Computed values

MS1 run on AsSn in P6_3/mmc finished: V/N = 24 Å3/atom
HSE06 run on HfOSc in P4/nmm finished: V/N = 15 Å3/atom
vdW-DF2 run on Gd2S3-type O3Sc2 finished: V/N = 11 Å3/atom [observed: O3Sc2 (Ia-3): volume = 11.92 Å³/atom (diffraction)]
PBEsol run on NiO3Sn in R-3, -2.25% uniaxial strain along [11-20] finished: V/N = 11 Å3/atom
r2SCAN run on YNbSn in P4/nmm finished: V/N = 24 Å3/atom
r²SCAN+rVV10 run on Cs4Na4PoTe3 in I4mm finished: V/N = 40 Å3/atom
rigid-ion Morse (force field) run on MgO6Zn5 in P-3m1, at 6 GPa finished: V/N = 9 Å3/atom
r2SCAN run on MoN in P6_3/mmc, +1.2% biaxial strain in the (10-10) plane finished: V/N = 10 Å3/atom [observed: unstrained MoN (P63mc): volume = 10.01 Å³/atom (diffraction)]